Calculated properties

* Ir2S7 in Pmmn: r2SCAN+rVV10 density ρ 5.19 g cm⁻³, energy above the lowest-energy combination of other phases 22 meV atom⁻¹, cohesive energy 4.43 eV per atom
* Ti4ZrN6 in Cmcm, He_i defect: r2SCAN interstitial helium binding energy -3.46 eV, ΔV on adding one He atom 5.5 Å3, He-induced change in net cell magnetic moment (one atom added) 0.00 μB
* Nb8Ti8InSb7O48 in P1: r2SCANh cell volume per atom 12.2 Å^3/atom
* CsI2 in I4/mmm: r2SCAN+rVV10 B0 9 GPa
* ScPd12B6 in Cmc21: r2SCAN cell volume per atom 13.2 Å^3/atom
* NbTi2O6 in P4_2/mnm: r2SCAN density ρ 4.81 g cm⁻³, energy above the lowest-energy combination of other phases 11 meV atom⁻¹, cohesive energy 6.79 eV per atom, DOS(EF) 0.33 per eV per atom
* C2SO4F4 in P21/c: DD-RSH-CAM computed electronic band gap 12.68 eV
* AlBi2S4Cl in C2/m: HSE06+D3 computed electronic band gap 2.42 eV
* RuCuO4 in P2_1/c: r2SCAN cell volume per atom 10.1 Å^3/atom
* CaGaO(BO3) in Ccc2: HSE06 computed min. direct gap 5.90 eV
* Ga3Hf5 in P6_3/mcm: r2SCAN+rVV10 cell volume per atom 19.3 Å^3/atom [experiment: volume 19.48 Å³/atom (diffraction)]
* Al10ZnO16 in R3m, (0001)-oriented surface: r2SCAN+rVV10 surface formation energy 1.45 J/m²
* Sr2Cu3 in Cmcm: r2SCAN formation energy -0.03 eV per atom
* rhombohedral C60 polymer (C), Ag_C defect: r2SCAN+rVV10, against HSE06's band edges EC − ED 0.98 eV, depth of the deepest CTL from the closest band edge 0.34 eV
* HfAg3NaS4 in P-43m: r2SCAN B0 34 GPa
* Sn2Sb2Te5 in P-3m1: LDA density ρ 6.76 g cm⁻³, energy above the lowest-energy combination of other phases 1 meV atom⁻¹, DOS(EF) 0.00 per eV per atom
* Cd2CaSe2S in Cmc2_1, (310)-oriented surface: r2SCAN+rVV10 (remark: perhaps lowered by a distortion) surface formation energy 0.43 J/m²
* AlNi5Fe2 in I4/mmm: r2SCAN magnetic moment 0.99 μ_B/atom
* ordered Mg0.5Hg0.5Se0.5S0.5 in R3m: r2SCAN+rVV10 magnetic moment 0.00 μ_B/atom
* Sc2AsTe in R-3m: r2SCAN+rVV10 formation energy -1.53 eV per atom
* FeHf2Si2 in C2/m: r2SCAN+rVV10 shear modulus of elasticity 107 GPa, E-modulus 263 GPa
* Ta2HfSi6 in C222: r2SCAN density ρ 8.79 g cm⁻³, energy above the lowest-energy combination of other phases 26 meV atom⁻¹, cohesive energy 6.06 eV per atom, DOS(EF) 0.19 per eV per atom
* Cu4Ba3Sb4 in C2/m, (601)-oriented surface: r2SCAN electron work function 3.43 eV
* Bi2Pd5 in C2/m, (101)-oriented surface: r2SCAN surface formation energy 0.90 J/m²